Simulation summary

compound	symmetry	case	functional	computed min. direct gap [eV]	experiment
Mg2STe	R3m	-	DFT-PBEsol	1.377	-
Cs2PdF6	Fm-3m	-1% uniaxial strain along [111]	WC	2.292	-
Sc2LuAlO6	R3	-	DFT-HSE06	6.590	-
K2Li3GaO4	P21/c	(001) in-plane biaxial strain of +1.6%	HSE06@PBE	4.966	-
zinc selenide	-	-	DFT-r2SCAN	1.873	band gap 2.7 eV (p-type)
Br2Cl3F3	Cm	-	PBE0	3.753	-
Pb3ZrTi2O9	P4/mmm	-	PBEsol0	3.722	-
InSc2N3	C2/m	-	DFT-PBE	1.534	-
4H-germanium carbide	-	initial structure: P63mc, variant 1	DFT-PBE	3.389	-
cubic perovskite calcium titanate	-	-	PBEsol0	4.498	CaTiO3 (orthorhombic perovskite, Pnma): smallest direct gap 3.5 eV (Gamma-Gamma, approximate)
ZrMoO5	Pm	(010) in-plane biaxial strain of +1%	PBE0@PBE	3.628	-
InGaN2	P-4m2	+1.8% shear deformation between [110] and [001]	GW (G0W0@PBE)	0.885	In0.5Ga0.5N (alloy, wurtzite, P63mc): band gap 1.75 eV (film, 295 K, optical absorption)
potassium hydride	Fm-3m	-	DFT-HSE06	4.253	-
HZO	P-4m2	(001) in-plane biaxial strain of +1.2%	DFT-HSE06	5.803	-
α-BeCl2	Ibam	-	DFT-HSE06	8.114	-
wurtzite cadmium telluride	P63mc	-	PBE0@PBE	2.202	CdTe (P63mc): band gap 1.47 eV (film, UV-Vis absorption)